Computed values

When GeO<sub>2</sub> [I4<sub>1</sub>/amd, No. 141] is calculated with LDA, the harmonic average of the effective mass of holes over crystal directions is 2.419 m₀.
When Mn8N [Fm-3m] is calculated with r2SCAN (remark: doubtful), the lowest zone-centre optic mode frequency (negative when imaginary) is 89.30 1/cm.
When GeLa [P6<sub>3</sub>/mmc, No. 194] (wurtzite-type initial configuration) is calculated with PBEsol, the V/N is 36.1 Å3/atom. Measurements on GeLa (Cmcm) find a volume of 26.46 Å³/atom (diffraction).
When BrHILu [P-3m1, No. 164] is calculated with rev-vdW-DF2, the V/N is 23.0 Å3/atom.